Calculated properties

Crystal & Space group & System & Functional & Remark & Result & measured \\
\hline
CoNi4Si10 & Immm & - & PET-OMat-S (machine-learned potential) & without LO-TO splitting & top optical phonon 394 cm-1 & - \\
intermetallic RhPt2Ni & P3m1, no. 156 & - & r2SCAN meta-GGA & doubtful: it includes the strain energy of another functional's geometry & energy of formation 0.02 eV/atom & - \\
lead cadmium tin telluride (Pb2Cd2SnTe5) & R3m, no. 160 & - & WC & doubtful: it includes the strain energy of another functional's geometry & energy of formation -0.31 eV/atom & - \\
SnVS2Se2 & - & freestanding sheet, in the unit cell of SnHfS2Se2 & DFT (PBEsol) & - & mean distance to the nearest neighbour 2.447 Å; height between the outermost atoms 2.998 Å; mean distance from the V site to its 6 nearest neighbours 2.472 Å & - \\
tantalum niobium molybdenum carbide (TaNbMo2C2) & P3m1, no. 156 & ordered, space group P3m1, 40% unlike pairs & DFT-LDA & - & calculated band gap 0.00 eV & - \\
ordered Zr0.8Ti0.2O2 & R-3m, no. 166 & - & SevenNet-l3i5 (machine-learned potential) & - & lowest optical phonon at the zone centre (negative if imaginary) -198.9 cm⁻¹ & - \\
intermetallic Li2Ag3 & I4/mmm, no. 139 & - & DFT (PBEsol) & - & volume 15.4 Å³/atom & - \\
HfZrGe2O8 & I-4 & +3% biaxial strain in the (100) plane & DFT (PBE) & - & mean electron mass 0.75 m_e & - \\
Pb2Ag2CTe & P-6m2 & - & DFT (PBE) & - & density of states within about 0.2 eV of the Fermi level 0.272 states/eV per atom & - \\
orthorhombic GeS & Pnma & +1.2% biaxial strain in the (100) plane & DFT-LDA & - & hole mass (harmonic mean over directions) 0.360 m_e; energy relative to the unstrained cell 1.722 meV/atom; mean in-plane stress, positive in tension 1.413 GPa & unstrained GeS (orthorhombic layered, Pnma): hole mass = 1.59 m_e (along b, 77 K, ARPES) \\
CaMoS2Cl & I-4m2 & -1.5% uniaxial strain along [100] & DFT-LDA & - & lattice constant c 15.63 Å; density 3.459 g/cm³; mean distance to the nearest neighbour 2.430 Å; shortest distance from S to its first shell of neighbours 2.255 Å; longest distance from S to its first shell of neighbours 2.263 Å; mean transverse strain 0.449 % & - \\
NiAs-type CrSb & - & 15 GPa & DFT (PBEsol) & - & lattice constant a 3.784 Å; lattice constant c 5.509 Å; density 8.448 g/cm³; mean distance to the nearest neighbour 2.582 Å; shortest distance from Sb to its first shell of neighbours 2.582 Å; longest distance from Sb to its first shell of neighbours 2.582 Å & CrSb (NiAs type, P63/mmc) at ambient pressure: a = 4.11 Å; CrSb (hexagonal, P63/mmc) at ambient pressure: density = 7.11 g/cm³ (298 K) \\
LuBiAl2O6 & R3 & +1.2% biaxial strain in the (0001) plane & mBJ & - & hole mass (harmonic mean over directions) 1.708 m_e & - \\
ScH3O3 & P63/m, no. 176 & - & DFT (PBEsol) & - & volume 7.5 Å³/atom & - \\
hafnium niobium chromium nitride (HfNbCrN3) & P3m1, no. 156 & +2% uniaxial deformation along [0001] & r2SCAN meta-GGA & - & density of states within about 0.2 eV of the Fermi level 0.280 states/eV per atom; spin polarisation near the Fermi level -9.40 %; largest spin moment on one atom 2.573 μB & - \\
ordered Fe2Sb0.5As0.5 & P4mm, no. 99 & (110) biaxial strain, ε = -3.6% & DFT (PBEsol) & - & lattice constant a 3.768 Å; lattice constant c 5.647 Å; density 8.734 g/cm³; mean distance to the nearest neighbour 2.411 Å; shortest distance from Fe to its first shell of neighbours 2.382 Å; longest distance from Fe to its first shell of neighbours 2.780 Å & - \\
GeZrO4 & Cmmm, no. 65 & - & r2SCAN meta-GGA & without LO-TO splitting & top optical phonon 806 cm-1 & GeZrO4 (I41/a): highest zone-centre phonon = 802 cm⁻¹ (powder, Raman spectroscopy) \\
BP & R3m, no. 160 & - & r²SCAN+rVV10 & - & shear modulus (Hill average) 46.52 GPa; Young's modulus (Hill average) 114.3 GPa; elastic constant C11 413.4 GPa; elastic constant C12 108.7 GPa; elastic constant C13 -0.99 GPa & BP (F-43m): shear modulus = 136 GPa, Young's modulus = 324 GPa \\
intermetallic V3Pd12Ga & P-6m2, no. 187 & - & DFT (PBE) & - & volume 14.8 Å³/atom & - \\
CoPd2Pt & Cm & on the lattice of CoPd2Ni & DFT (PBE) & - & density of states within about 0.2 eV of the Fermi level 1.051 states/eV per atom; mean Fermi velocity 3.138 10⁵ m/s; spin polarisation near the Fermi level -48.26 %; largest spin moment on one atom 2.000 μB & - \\
niobium titanium oxide (NbTi3O8) & P2/m, no. 10 & - & GFN1-xTB (tight binding) & - & volume 9.5 Å³/atom & - \\
zinc-blende GaSb & F-43m & - & r2SCAN meta-GGA & - & Poisson's ratio (Hill average) 0.231; Vickers hardness (empirical estimate) 5.332 GPa; longitudinal speed of sound in a polycrystal 4.282 km/s; transverse speed of sound in a polycrystal 2.532 km/s; elastic Debye temperature 272.2 K & Poisson's ratio = 0.3 (sphalerite), microindentation hardness = 4.48 GPa, longitudinal speed of sound = 4.3 km/s, transverse speed of sound = 2.52 km/s, Debye temperature = 269 K (cubic, 300 K) \\
Al2B4N5P & P3m1, no. 156 & - & r²SCAN+D3(BJ) & - & volume 12.1 Å³/atom & - \\
barium lead zirconium oxide (BaPbZr2O6) & I-42m, no. 121 & - & DFT (PBE) & - & volume 14.8 Å³/atom & - \\